DFT results

cubic InGe (Fm-3m, No. 225) by r2SCAN => mean atomic volume 23.2 Å³ per atom
tetragonal Co3Bi (P4/nmm, No. 129) by r²SCAN+rVV10 => crystal density 9.88 g/cm³, formation energy with respect to competing phases 165 meV atom⁻¹, E_coh 4.21 eV atom⁻¹, electronic density of states at the Fermi level N(EF) 0.71 per eV per atom
hexagonal Ti(CO3)2 (P63/mmc, No. 194) by r²SCAN+rVV10 => mean atomic volume 12.3 Å³ per atom
monoclinic Cu2NiWO5 (C2/m, No. 12) by r²SCAN+U => crystal density 6.52 g/cm³, formation energy with respect to competing phases 119 meV atom⁻¹
triclinic Ta2O5(CO2) (P1, No. 1) by r²SCAN+rVV10 => ΔEf -2.50 eV atom⁻¹
monoclinic WB2O5 (P21/c, No. 14) by r²SCAN+U => ΔEf -2.33 eV atom⁻¹
orthorhombic ScVSi4 (F222, No. 22) by a learned potential, on a structure that the potential relaxed and DFT didn't => volume after relaxation with a machine-learning interatomic potential instead of DFT 14.32 Å³ per atom, MLIP formation energy (MLIP-relaxed structure, no DFT relaxation) -0.322 eV atom⁻¹, energy relative to competing phases from a machine-learning potential, on a geometry optimized with the potential but not with DFT 167 meV atom⁻¹
hexagonal NbMn2Rh3 (P-6m2, No. 187) by r2SCAN => bulk elastic modulus 179 GPa
triclinic Al2RuVO6 (P1, No. 1) by r²SCAN+U => mean atomic volume 9.3 Å³ per atom
(1 1 0)-oriented cubic HfMn surface (Pm-3m, No. 221) by r2SCAN => work function 4.26 eV
hexagonal LiReO4 (P63mc, No. 186) by r2SCAN => computed band gap Eg 4.91 eV
monoclinic LaScC2 (C2/m, No. 12) by r²SCAN+rVV10 => crystal density 4.86 g/cm³, formation energy with respect to competing phases 136 meV atom⁻¹, E_coh 6.30 eV atom⁻¹, electronic density of states at the Fermi level N(EF) 0.21 per eV per atom
As2PoTe2 (R-3m) by r²SCAN+D4 => mean atomic volume 29.2 Å³ per atom
triclinic ZrWMoO7 (P1, No. 1) by r²SCAN+rVV10 => mean atomic volume 11.9 Å³ per atom
Mn2TlAs2 (I4/mmm), (001) surface by r2SCAN => surface formation energy 0.23 J/m²
La2PdSiO6 (P1) by r2SCAN => net spin moment 0.00 μ_B/atom
Cs2PtI4Cl2 (C2/m) by HSE06 => computed Eg^dir 1.95 eV
stishovite (SiO2) (P42/mnm) by r²SCAN+rVV10 => computed band gap Eg 6.56 eV; vs observed: optical gap 8.75 eV (single crystal, 290 K, optical absorption threshold)
Pt2NiIn (P4/mmm) by r2SCAN => net spin moment 0.20 μ_B/atom
orthorhombic NaTaWN4 (Pmn21, No. 31) by r²SCAN+rVV10 => net spin moment 0.00 μ_B/atom
cubic MgSe (F-43m, No. 216) by DD-RSH-CAM with spin-orbit coupling => offset of the lowest direct gap above the band gap calculated with DD-RSH-CAM 0.00 eV
rhombohedral Ti2NiB3 (R-3m, No. 166) by r2SCAN => net spin moment 0.00 μ_B/atom
ZnAl2Se4 (I4122) by DD-r²SCANH with spin-orbit coupling => computed band gap Eg 3.64 eV; vs observed: ZnAl2Se4 (I-4): band gap 3.52 eV (13 K, optical energy gap)
(0 1 1)-oriented orthorhombic CsFeO2 surface (Pnma, No. 62) by r²SCAN+U => ionization potential 3.25 eV
rhombohedral GeTe (R-3m, No. 166), without spin polarization by r²SCAN+rVV10 => ΔEf -0.07 eV atom⁻¹; vs observed: GeTe (R3m): formation enthalpy -7.8 kcal/mol (298 K)
V4CP2 (P-62m) by r2SCAN => mean atomic volume 11.7 Å³ per atom
triclinic CrP2N5 (P1, No. 1) by r²SCAN+rVV10 => mean atomic volume 12.5 Å³ per atom
orthorhombic BiCu3SnS4 (Pbca, No. 61) by r²SCAN+rVV10 => net spin moment 0.00 μ_B/atom
rhombohedral Pb2SbF (R-3m, No. 166) by HSE06 with spin-orbit coupling => computed band gap Eg 0.00 eV
hexagonal ZrNbAl (P63/mmc, No. 194) by r2SCAN => net spin moment 0.00 μ_B/atom
orthorhombic BePN2 (Aea2, No. 41) by r2SCAN => net spin moment 0.00 μ_B/atom
tetragonal MnTiN (P4/nmm, No. 129) by r2SCAN => mean atomic volume 11.1 Å³ per atom